First-principles data

* omega-tantalum [P6/mmm, no. 191]: r²SCAN density of states within about 0.2 eV of the Fermi level 1.019 states/eV per atom, mean Fermi velocity 4.575 10⁵ m/s
* monoclinic W3Ag [P2/m, no. 10]: GGA-PBE bulk modulus 234 GPa
* orthorhombic ordered Ga0.2Al0.8P [Imm2, no. 44], under uniaxial strain of -1% in the [010] direction: LAK (remark: doubtful) mean electron mass 0.36 m_e
* cubic perovskite BaFeO3: GGA-PBEsol lattice constant a 3.891 Å, density 6.800 g/cm³, mean distance to the nearest neighbour 2.106 Å, shortest distance from Fe to its first shell of neighbours 1.945 Å, longest distance from Fe to its first shell of neighbours 1.945 Å; vs expt.: a = 3.97 Å (cubic perovskite, powder); BaFeO3 (perovskite type): density = 6.303 g/cm³ (X-ray cell volume)
* trigonal Cd2MgSeTe2 [P3m1, no. 156], -1% equibiaxial strain in (0001): GGA-PBE strain normal to the (0001) plane 0.798 %
* rhombohedral ordered Mg0.4Zn0.6O [R-3m, no. 166]: rigid-ion Morse (force field) volume 9 Å³/atom
* BN [P-6m2], +0.5% uniaxial strain along [11-20]: rev-vdW-DF2 lowest optical phonon at the zone centre (negative if imaginary) 49.51 cm⁻¹
* cubic ordered Si0.5Ge0.5 [Fm-3m, no. 225], lattice parameters set to SiSn values: GGA-PBEsol (remark: doubtful) mean Fermi velocity 13.35 10⁵ m/s
* Zn2SSe [P-4m2]: PET-OMAD-S (machine-learned potential) energy relative to the P3m1 structure -4.08 meV/atom
* fluorite hafnium dihydride: r²SCAN volume 9 Å³/atom; vs expt.: HfH2 (I4/mmm): volume = 8.79 Å³/atom (diffraction)
* trigonal ordered Hf0.5Ti0.5S2 [P-3m1, no. 164], +2% equibiaxial strain in (0001): PET-OMat-S+D3(BJ) (machine-learned potential) lowest optical phonon at the zone centre (negative if imaginary) -48.85 cm⁻¹
* GeSSe, 2D sheet, under an in-plane biaxial strain of +1.5%: PBE+D3(BJ) (remark: doubtful) ionization energy 6.1 eV
* orthorhombic ordered ZrGe0.5Si0.5Te4 [Pmmm, no. 47]: HSE03 theoretical band gap 0.0 eV
* Si2GeO6 [C222]: HSE06@PBE theoretical smallest direct gap 6.710 eV
* orthorhombic ordered Hg0.5Mg0.5Se0.5Te0.5 [Pmm2, no. 25]: DFT-LDA volume 30 Å³/atom
* trigonal tellurium [P3121, no. 152]: PET-MAD-S 1.6 (machine-learned potential) shear modulus (Hill average) 8.05 GPa, Young's modulus (Hill average) 20.96 GPa, elastic constant C11 22.50 GPa, elastic constant C12 8.95 GPa, elastic constant C13 17.64 GPa, elastic constant C33 45.06 GPa; vs expt.: shear modulus = 16.7 GPa (A8), Young's modulus = 41 GPa, C11 = 32.7 GPa (single crystal, 295 K, sound velocity), C12 = 9 GPa (single crystal, 293 K, ultrasonic), C13 = 24.9 GPa (trigonal, single crystal, 298 K), C33 = 71.7 GPa (trigonal, single crystal, 298 K)
* orthorhombic VTiSi2 [Cmmm, no. 65], lattice parameters set to HfTiSi2 values: GGA-PBE density of states within about 0.2 eV of the Fermi level 0.859 states/eV per atom
* monoclinic ordered Cd0.5Hg0.5Se0.25Te0.75 [Cm, no. 8], +1.12% [100]/[010] shear strain: Stillinger-Weber (force field) energy relative to the unstrained cell 0.227 meV/atom, shear stress 0.201 GPa
* orthorhombic TaVSi4 [C222, no. 21]: DFT-LDA volume 13 Å³/atom
* cubic SrZrO3 [Pm-3m]: PET-OMat-S (machine-learned potential) (remark: without LO-TO splitting) top optical phonon 537 cm-1
* rhombohedral FeBi2SnO6 [R3, no. 146]: SevenNet-0 (machine-learned potential) elastic constant C44 29.96 GPa, Poisson's ratio (Hill average) 0.344, longitudinal speed of sound in a polycrystal 3.846 km/s, transverse speed of sound in a polycrystal 1.877 km/s, elastic Debye temperature 260.6 K
* trigonal Cd5ZnS6 [P3m1, no. 156], -0.5% equibiaxial strain in (0001): GGA-PBEsol (remark: without LO-TO splitting) top optical phonon 323 cm-1
* HgO [P3221], -0.75% biaxial strain in the (0001) plane: r2SCAN+rVV10 theoretical smallest direct gap 1.507 eV
* CaCoNiP2 [I-4m2], +2.4% uniaxial strain along [001]: GGA-PBEsol volume 14 Å³/atom
* orthorhombic disilicon dinitride oxide [Cmc21, no. 36]: DFT-LDA lowest optical phonon at the zone centre (negative if imaginary) 175.5 cm⁻¹, mean electronic relative permittivity 3.367, long-wavelength refractive index (mean over directions) 1.835; vs expt.: refractive index = 1.855 (sinoite, at 589 nm, middle principal value)
* SnSi2 [P3m1]: GGA-PBEsol volume 25 Å³/atom
* tetragonal Sr2RuSnO6 [P4/mmm, no. 123]: r²SCAN (remark: doubtful: it includes the strain energy of another functional's geometry) energy of formation -2.3 eV/atom
* orthorhombic HfSnSe4 [Cmmm, no. 65]: GGA-PBEsol energy of formation -0.7 eV/atom
* rock-salt SnTe [Fm-3m]: PET-OMAD-S (machine-learned potential) volume 31 Å³/atom; vs expt.: volume = 31.55 Å³/atom (diffraction)
* trigonal CoPtAl [P3m1, no. 156], lattice parameters set to CoPtNi values: WC density of states within about 0.2 eV of the Fermi level 0.686 states/eV per atom, mean Fermi velocity 4.051 10⁵ m/s
* rhombohedral ScBiAl2O6 [R3, no. 146]: GGA-PBE mean electron mass 0.64 m_e
* Cd2PI [R3m], -1.5% biaxial strain in the (0001) plane: PET-OMat-S+D3(BJ) (machine-learned potential) volume 31 Å³/atom